First-principles data

According to DD-r2SCANH, Ba2HfS2Se2 (space group I4/mmm) (+1.2% biaxial strain in the (001) plane) has a calculated bandgap energy of 1.81 eV.
At the HSE06 level, Na2AsPS4 (space group P1) (+2% uniaxial strain along [001]) shows a calculated bandgap energy of 2.39 eV.
According to r2SCANh, trigonal Ge$_{2}$O$_{6}$Sn (space group P-31m) has a calculated bandgap energy of 3.30 eV.
At the HSE06 level, tetragonal scheelite LuNbO$_{4}$ shows a calculated bandgap energy of 5.50 eV.
According to HSE06, cubic PdPt$_{3}$ (space group Pm-3m) (cell parameters taken from Pt$_{3}$Ag) has a calculated bandgap energy of 0.00 eV.
At the PBEsol+DMFT level, tetragonal Ni$_{5}$PtSn$_{2}$ (space group I4/mmm) shows a calculated bandgap energy of 0.00 eV.
At the LDA level, tetragonal AlCu$_{2}$Rh (space group P4/mmm) shows a calculated bandgap energy of 0.00 eV.
According to PBEsol, hexagonal IrPb (space group P6$_{3}$/mmc) has a calculated bandgap energy of 0.00 eV.
At the MS1 level, rhombohedral CuGaLaNi (space group R3m) shows a calculated bandgap energy of 0.00 eV.
According to HSE06, orthorhombic BaBrSe (space group Immm) has a calculated bandgap energy of 2.72 eV.
According to LDA, RhCuTe4 (space group P2/m) (at 2 GPa) has a calculated bandgap energy of 0.00 eV.
Measurements on In0.5Ga0.5N (alloy, wurtzite, P63mc) find a band gap of 1.75 eV (film, 295 K, optical absorption). At the LAK level, rhombohedral ordered In$_{0.5}$Ga$_{0.5}$N (space group R-3m) (under biaxial strain of +1.6% in the (10-10) plane) shows a calculated bandgap energy of 1.17 eV.
According to PBEsol, Mg6Ir2Cu (space group P-3m1) has a calculated bandgap energy of 0.00 eV.
At the optB88-vdW level, orthorhombic MoTa$_{3}$W$_{4}$ (space group Cmmm) shows a calculated bandgap energy of 0.00 eV.
According to LDA, HgZn4S4Te (space group R3m) has a calculated bandgap energy of 0.00 eV.
According to HSE06, tetragonal Co$_{2}$LaZr (space group P4/mmm) has a calculated bandgap energy of 0.00 eV.
At the HISS+SOC level, orthorhombic AuLa$_{2}$Si (space group Amm2) shows a calculated bandgap energy of 0.00 eV.
According to r2SCAN, rhombohedral CNi$_{3}$ (under biaxial strain of +1.2% in the (0001) plane) has a calculated bandgap energy of 0.00 eV.
At the HSE06 level, rhombohedral BiLuO$_{3}$ (space group R-3) shows a calculated bandgap energy of 3.69 eV.
According to HSE06, monoclinic O$_{6}$SnSr$_{2}$Zr (space group Pm) has a calculated bandgap energy of 4.49 eV.
At the HSE06 level, rhombohedral AuCuLa$_{2}$ (space group R-3m) (cell parameters taken from La$_{2}$PtAu) shows a calculated bandgap energy of 0.00 eV.
According to WC, tetragonal CsRbTe (space group P4/nmm) (+3% (001) biaxial strain, out-of-plane dimension fixed) has a calculated bandgap energy of 1.81 eV.
Measurements on unstrained Cu2S3Si (Cc) find a band gap of 2.56 eV (powder). At the HSE06 level, monoclinic Cu$_{2}$S$_{3}$Si (uniaxial strain ∥ [001]: +2.4%) shows a calculated bandgap energy of 2.31 eV.
At the HSE06 level, Ca2LaYZn2 (space group Pm) shows a calculated bandgap energy of 0.00 eV.